DFT results

PbPd2Ge in Pmn2_1 | DFT-r2SCAN | heat of formation: -0.36 eV per atom
Ni2Pt2Co in R3m | EAM (force field) | mean atomic volume: 12.4 Å³ per atom
SbGaSe2S, sheet, parallel bilayer, Se-on-S stacking | DFT (LDA) (remark: doubtful) | IP: 5.32 eV
B2AsSb in R3m | DFT (LDA) | electron effective mass m*: 0.30 m0
GaAlCO in R3m, (4,4) superlattice | DFT-r2SCAN | electronic DOS in a window of about ±0.4 eV centered on the Fermi energy: 0.074 states/eV per atom
Sn4S4SeTe3 in Cm | SevenNet-0 (machine-learned potential) | K0: 25 GPa
CdMgSi2As2P2 in C2, (1,1) superlattice | MACE-MPA-0 (machine-learned potential) | K0: 74 GPa
TaSnS2 in P63/mmc | DFT-PBEsol | electronic DOS in a window of about ±0.4 eV centered on the Fermi energy: 0.294 states/eV per atom
Bi2Pt2LuDy in P-4m2, (1,1) superlattice | SevenNet-l3i5 (machine-learned potential) | mean atomic volume: 25.2 Å³ per atom
TaS2, sheet | PBE+D3(BJ) | work function Φ: 5.89 eV
BiSbSTe2, sheet | DFT-HSE06 | calculated energy band gap: 1.25 eV
W2S3Se in P3m1 | DFT (LDA) | hole effective mass mh* harmonically averaged over directions: 0.686 m0
CdHgZn2S2Se2 in P3m1, 1 + 1 superlattice | DFT-r2SCAN | mean atomic volume: 24.2 Å³ per atom
IrAlMo6 in P-4m2, (2,2) superlattice | PET-MAD-S 1.6 (machine-learned potential) | mean atomic volume: 15.2 Å³ per atom
PtNiCo2Fe2 in P4mm, (2,2) superlattice | MACE-MPA-0 (machine-learned potential) | mean atomic volume: 12.3 Å³ per atom
Pb2NbTaS4 in P-6m2, (1,1) superlattice | BLYP (remark: doubtful: it includes the strain energy of another functional's geometry) | heat of formation: -0.82 eV per atom
MoSeTe, sheet, parallel bilayer, Te-on-Mo stacking | DFT (LDA) (remark: doubtful) | IP: 5.71 eV
C, sheet, bilayer, parallel stacking, C over C | SCAN | work function Φ: 4.31 eV
Zn4S2TeSe in I-42m | DFT-PBEsol | hole effective mass mh* harmonically averaged over directions: 0.260 m0
SnZrSrBaO6 in P4mm, (1,1) superlattice | DFT-PBE | hole effective mass mh* harmonically averaged over directions: 1.306 m0
cubic TiLaO3 | DFT-PBEsol | electronic DOS in a window of about ±0.4 eV centered on the Fermi energy: 0.395 states/eV per atom
Cu2Ni2RhCo in Pmm2, (1,1) superlattice | DFT (LDA) | electronic DOS in a window of about ±0.4 eV centered on the Fermi energy: 1.264 states/eV per atom | near-EF spin polarization: -44.64 % | highest spin magnetic moment among all atomic sites: 1.641 Bohr magnetons
Ni2GeSi in P21/m | DFT-PBE | heat of formation: -0.40 eV per atom
TiS2, sheet, two monolayers stacked with a 180° twist, sulfur above sulfur | vdW-DF-cx | electronic DOS in a window of about ±0.2 eV centered on the Fermi energy: 0.133 states/eV per atom | adhesion energy between the two layers: 0.286 J/m2
TaCuO3 in R-3c | DFT-PBE | electron effective mass m*: 0.59 m0
In2GaAlSb4 in P-4m2 | DFT-r2SCAN | unit-cell edge length a: 4.492 Å | lattice parameter c: 12.72 Å | density: 5.262 g/cm^3 | mean NN distance: 2.722 Å | average distance from Sb to its 4 nearest neighbors: 2.753 Å
Pt3Co3Fe2 in P-4m2 | DFT-PBE | net spin moment: 1.50 μB per atom
AuLuGe in P6_3mc | PET-OMAD-S (machine-learned potential) | mean atomic volume: 19.5 Å³ per atom; vs measured: volume = 19.68 Å³/atom (diffraction)
MoSe2, sheet, two monolayers stacked with a 180° twist, selenium above selenium | DFT (LDA) | EA: 3.92 eV
HgCdS2 in Pmc2_1, (1,1) superlattice | DFT-r2SCAN | electron effective mass m*: 0.08 m0
Al2AsSb in R3m | DFT (LDA) | unit-cell edge length a: 4.162 Å | lattice parameter c: 20.45 Å | density: 4.071 g/cm^3 | mean NN distance: 2.502 Å | average distance from Al to its 4 nearest neighbors: 2.553 Å
CdZnSeTe in Pmm2, (1,1) superlattice | DFT-PBEsol | mean atomic volume: 27.8 Å³ per atom